Simulation summary

formula	space group	case	functional	remark	result	measured
Cu3Co5	#42	(010) in-plane biaxial strain of -1%	DFT-PBEsol	-	total magnetic moment per atom 0.99 μB/atom	-
cubic perovskite CaNbO3	Pm-3m	-	DFT-PBE	-	νH 0.333; longitudinal sound velocity vl (polycrystalline) 7.648 km/s; polycrystalline shear wave velocity 3.827 km/s; ΘD (elastic) 542.9 K	-
Sn2PdIn5	#25	-	AM05	doubtful: it includes the strain energy of another functional's geometry	ΔHf -0.04 eV per atom	-
Sn3Si2GeO12	#3	pressure: 5 GPa	DFT-PBE	-	lowest Γ-point phonon frequency excluding acoustic modes (imaginary reported as negative) 56.92 cm-1	-
ordered Si0.5Ge0.5	#194	under uniaxial strain of -2.4% in the [11-20] direction	DFT-PBEsol	-	cell volume per atom 21.1 Å3/atom	-
δ-NbN	-	-	DFT-PBE	-	cell volume per atom 10.8 Å3/atom	volume = 10.47 Å³/atom (diffraction)
CuAu-I Ga0.5Al0.5As	-	-	DFT-PBEsol	-	cell volume per atom 22.8 Å3/atom	-
WHfC	#156	-	DFT-PBEsol	-	cell volume per atom 13.8 Å3/atom	-
rock-salt ZrN	-	-	PET-OMat-S (machine-learned potential)	-	B0 239 GPa	bulk modulus = 216 GPa (single crystal, from measured single-crystal elastic constants)
MnSc2S4Cl2	#139	+0.75% [110]/[001] shear strain	DFT (LDA)	doubtful: the average over energy may be far from the value at the Fermi level itself, and can even change the other way	electron spin polarization in an energy window around EF 86.22 %	-
rhombohedral NbLiO3	#161	pressure: 3 GPa	DFT-PBE	-	hole conductivity effective mass (directional harmonic mean) 1.895 m0	-
TiHfPb2O6	#25	(100) in-plane biaxial strain of +1.2%	DFT-PBE	-	longest O bond length in the first coordination shell 2.133 Å	-